formula; symmetry; experiment; method; remark; result
rhombohedral YOF; -; band gap 7.2 eV (powder); G0W0 with the Bethe-Salpeter equation (from r²SCAN); -; "calculated optical gap by G0W0 and the Bethe-Salpeter equation 6.43 eV; energy of the lowest direct exciton by G0W0 and the Bethe-Salpeter equation 6.43 eV; calculated binding energy of the exciton that the optical gap counts 1.21 eV"
spinel Ga2ZnO4; Fd-3m; -; G0W0 with the Bethe-Salpeter equation (from r²SCAN); estimated for the indirect exciton, with the direct one at 5.00 eV; calculated optical gap by G0W0 and the Bethe-Salpeter equation 4.75 eV
OsBa2H6; Fm-3m; -; G0W0 with the Bethe-Salpeter equation (from r²SCAN); estimated for the indirect exciton, with the direct one at 2.80 eV; calculated optical gap by G0W0 and the Bethe-Salpeter equation 2.53 eV